With mBJ, we obtain for CdGeP2 chalcopyrite a calculated maximum bandgap in the neighbourhood of the Fermi energy of 1.750 eV and a calculated HOMO-LUMO gap of 1.750 eV. In experiments on it, the band gap is 1.8 eV.
With r2SCAN, we obtain for an ordered In0.75Ga0.25P0.25As0.75(11-20) slab (P3m1, no. 156) (slab thickness = 10.5 Å) an IP of 5.29 eV.